DFT results

Tl2PaSnSe4 (P2/m)
functional: r²SCAN+rVV10
formation energy: -0.91 eV atom⁻¹

monoclinic ordered Sc₀.₂₅Ga₀.₇₅N (Cm, no. 8), Zr_Sc center, growth conditions most conducive to defect formation
functional: r²SCAN with HSE06 band edges
remark: further charges may be stable
formation energy with the Fermi level at midgap: -0.29 eV

monoclinic MnGe₂F₆ (P2₁/c, no. 14)
functional: r²SCAN+SOC
magneto-crystalline anisotropy energy density K_MCA: 0.013 MJ/m³
magnetic anisotropy ΔE: 0.012 meV per magnetic atom

NbP (001) (I4₁md) grown on TaN (100) (Fm3̄m)
functional: r²SCAN+rVV10
remark: the work of separation and contact potential missed their lab checks
work of separation W_sep: 1.61 J m-2
interfacial contact potential: 1.40 eV

Zn(0001) on CaZrO3(001) (orthorhombic perovskite structure)
functional: r²SCAN+rVV10
remark: this method failed a lab check: a work of adhesion's change between two substrates
contact angle: 84 deg

PbSe (111) (Fm3̄m) deposited on La₂O₃ (0001) (P3̄m1)
functional: r²SCAN+rVV10 with HSE06 band edges
remark: this method missed its lab check
ΔE_c (film relative to the substrate): -2.54 eV

rhombohedral Sr₃Zn₂ (R3̄c, no. 167)
functional: r2SCAN
main component V_zz of the EFG tensor at Sr: 4.80 ×10²¹ V/m²
Sr quadrupolar asymmetry parameter η_Q: 0.44
magnitude of e²qQ/h at the Sr site: 35.4 MHz
Sr NQR frequency ν_NQR (highest line): 5.81 MHz
main component V_zz of the EFG tensor at Zn: -3.46 ×10²¹ V/m²
Zn quadrupolar asymmetry parameter η_Q: 0.00

cubic PdSbF₆ (Fm3̄m, no. 225)
functional: r2SCAN
spin-wave stiffness: 1970 meV Å²
exchange stiffness A: 5.6 pJ/m

tetragonal CaRhIrSn₂ (P4/nmm, no. 129), Ir-193 Mossbauer data
functional: r2SCAN
ΔE_Q(Ir): -1.19 mm/s
main component V_zz of the EFG tensor at Ir: -7.75 ×10²¹ V/m²
Ir quadrupolar asymmetry parameter η_Q: 0.00

tetragonal Ca₅Ge₂Sb (I4/mcm, no. 140)
functional: r2SCAN
occupation n_4s per Ge atom: 1.6
barycentre of the filled part of the Ge 4s band referenced to the valence band edge E_v: -8.09 eV
occupation n_4p per Ge atom: 4.1
barycentre of the filled part of the Ge 4p band referenced to the valence band edge E_v: -1.80 eV
occupation n_5s per Sb atom: 1.8
barycentre of the filled part of the Sb 5s band referenced to the valence band edge E_v: -9.35 eV

wurtzite-stannite Cu₂HgSiSe₄
functional: r2SCAN
main component V_zz of the EFG tensor at Hg: 5.23 ×10²¹ V/m²
Hg quadrupolar asymmetry parameter η_Q: 0.99

orthorhombic Ca₂HfO₄ (Pbam, no. 55), Al_Hf center, growth conditions most conducive to defect formation
functional: r²SCAN with HSE06 band edges
formation energy with the Fermi level at midgap: 0.52 eV

orthorhombic Ti₂AuGa₃ (Imm2, no. 44), Au-197 Mossbauer data
functional: r2SCAN
ΔE_Q(Au): 0.71 mm/s
main component V_zz of the EFG tensor at Au: 6.68 ×10²¹ V/m²
Au quadrupolar asymmetry parameter η_Q: 0.23

trigonal KMgMnBr₆ (P3̄1c, no. 163)
functional: r2SCAN
T_C: 57 K
spin-wave stiffness: 56 meV Å²
exchange stiffness A: 0.33 pJ/m

orthorhombic BaCu (Pnma, no. 62)
functional: r2SCAN
maximum ρλ over the transport axes: 53.3 ×10⁻¹⁶ Ω m²

rhombohedral germanium telluride
functional: r2SCAN
isotropic modulus of rigidity: 23.9 GPa
orientation-averaged Young's modulus: 57.3 GPa
orientation-averaged Poisson's ratio: 0.198
elastic stiffness constant C11: 92.3 GPa
elastic stiffness constant C12: 19.5 GPa
elastic stiffness constant C13: 17.7 GPa
experimental value: shear modulus 20 GPa (resonant ultrasound spectroscopy at room temperature), Young's modulus 50.9 GPa (resonant ultrasound spectroscopy at room temperature), Poisson's ratio 0.27 (resonant ultrasound spectroscopy at room temperature)

TlVO(SO4)2 (P212121), Cr on V's site, in the growth that favours it most
functional: r²SCAN with HSE06 band edges
formation energy with the Fermi level at midgap: 1.50 eV

monoclinic Ba₆GeP₂ (C2/m, no. 12)
functional: r²SCAN+rVV10
occupation n_5p per Ba atom: 6.0
barycentre of the filled part of the Ba 5p band referenced to the valence band edge E_v: -14.03 eV
occupation n_4s per Ge atom: 1.8
barycentre of the filled part of the Ge 4s band referenced to the valence band edge E_v: -6.99 eV
occupation n_4p per Ge atom: 4.3
barycentre of the filled part of the Ge 4p band referenced to the valence band edge E_v: -0.75 eV

orthorhombic EuAl (Pmmn, no. 59)
functional: r²SCAN+U
T_C: 144 K
mean-field transition temperature T_MF: 198 K

orthorhombic TlCuHfSe₃ (Cmcm, no. 63)
functional: HSE06+SOC
intrinsic thermopower at 900 K: 1 uV/K

YIr4In (F-43m), 193Ir Mössbauer spectrum
functional: r2SCAN
ΔE_Q(Ir): -2.98 mm/s
main component V_zz of the EFG tensor at Ir: -19.3 ×10²¹ V/m²
Ir quadrupolar asymmetry parameter η_Q: 0.00

orthorhombic CaPtCuAl₅ (Imm2, no. 44)
functional: r2SCAN
main component V_zz of the EFG tensor at Pt: 2.28 ×10²¹ V/m²
Pt quadrupolar asymmetry parameter η_Q: 0.76

tetragonal CuAu₄Zn₃ (I4/mmm, no. 139), Au-197 Mossbauer data
functional: r2SCAN
ΔE_Q(Au): 0.57 mm/s
main component V_zz of the EFG tensor at Au: 5.16 ×10²¹ V/m²
Au quadrupolar asymmetry parameter η_Q: 0.50

tetragonal samarium chromate(V) (I4₁22, no. 98)
functional: r²SCAN+U
r.m.s. amplitude of thermal vibration of Sm along the c-axis at T = 298 K: 0.061 Å
√⟨u_⊥c²⟩ of Sm at 298 K: 0.074 Å
r.m.s. amplitude of thermal vibration of Cr along the c-axis at T = 298 K: 0.058 Å
√⟨u_⊥c²⟩ of Cr at 298 K: 0.073 Å
r.m.s. amplitude of thermal vibration of O along the c-axis at T = 298 K: 0.084 Å
√⟨u_⊥c²⟩ of O at 298 K: 0.105 Å

alpha-cadmium sulfate, at T = 300 K
functional: r2SCAN
κ_ph: 1.6 W/m·K
monoisotopic lattice thermal conductivity: 1.6 W/m·K
lattice thermal conductivity at a grain size of 100 nm: 1.4 W/m·K
thermal diffusivity due to phonons: 0.72 mm²/s
mode-heat-capacity-weighted average anharmonic linewidth as a percentage of frequency: 4.4

TeO₃ (101̄1) (R3̄c) grown on NiWO₄ (010) (P2/c)
functional: r²SCAN+rVV10
work of separation W_sep: 1.37 J m-2

GeH/BiTeBr van der Waals heterostructure
functional: r²SCAN+rVV10 with HSE06 band edges
remark: unreliable, as it has next to no gap; this method failed a lab check: barrier for holes
ΔE_v (bottom layer relative to the top layer): -1.800 eV

cubic Sr₆TiO₈ (Fm3̄m, no. 225), conduction electrons
functional: HSE06+SOC
absolute Seebeck coefficient S(T = 300 K) at doping level N = 1e+18 cm⁻³: -423 uV/K
absolute Seebeck coefficient S(T = 300 K) at doping level N = 1e+19 cm⁻³: -230 uV/K
absolute Seebeck coefficient S(T = 300 K) at doping level N = 1e+20 cm⁻³: -85 uV/K
absolute Seebeck coefficient S(T = 300 K) at doping level N = 1e+21 cm⁻³: -76 uV/K

WCoPt2 (I4/mmm)
functional: r2SCAN
main component V_zz of the EFG tensor at Pt: -3.46 ×10²¹ V/m²
Pt quadrupolar asymmetry parameter η_Q: 0.43

hexagonal Sc₃Zr₃IrTe₂ (P6̄2m, no. 189)
functional: r2SCAN
main component V_zz of the EFG tensor at Ir: 38.1 ×10²¹ V/m²
Ir quadrupolar asymmetry parameter η_Q: 0.00
magnitude of e²qQ/h at the Ir site: 752 MHz
Ir NQR frequency ν_NQR (highest line): 376 MHz

orthorhombic NiPd₅ (Cmmm, no. 65)
functional: r2SCAN
local magnetic moment on Ni: 1.26 Bohr magnetons

Ca2Mg2Ni15 (R-3m)
functional: r²SCAN+SOC
magneto-crystalline anisotropy energy density K_MCA: 1.36 MJ/m³
magnetic anisotropy ΔE: 0.14 meV per magnetic atom
magnetocrystalline anisotropy field μ₀H_A: 9.9 T
magnetic hardness parameter: 3.79
upper bound on (BH)_max: 24 kJ/m³